{"compound": "ScMn2Si2", "space_group": "#139", "system": "in the DyMn2Si2 lattice", "method": "DFT (r2SCAN)", "net magnetic moment [μB/atom]": 0.96}
{"compound": "Ti3Co", "space_group": "#71", "system": "sheared by +3% between the [100] and [001] axes", "method": "DFT (r2SCAN)", "density of states within about 0.2 eV of the Fermi level [states/eV per atom]": 1.089, "mean Fermi velocity [10⁵ m/s]": 2.551, "energy relative to the unstrained cell [meV/atom]": 2.802, "shear stress [GPa]": 2.019}
{"compound": "bismuth orthotantalate (BiTaO4)", "space_group": "#36", "experiment": "BiTaO4 (Pnna): volume = 13.72 Å³/atom (diffraction)", "method": "DFT (r2SCAN)", "volume [Å³/atom]": 13.9}
{"compound": "Y2NiZnSi2", "space_group": "Pmm2", "method": "BLYP", "density of states within about 0.2 eV of the Fermi level [states/eV per atom]": 0.583}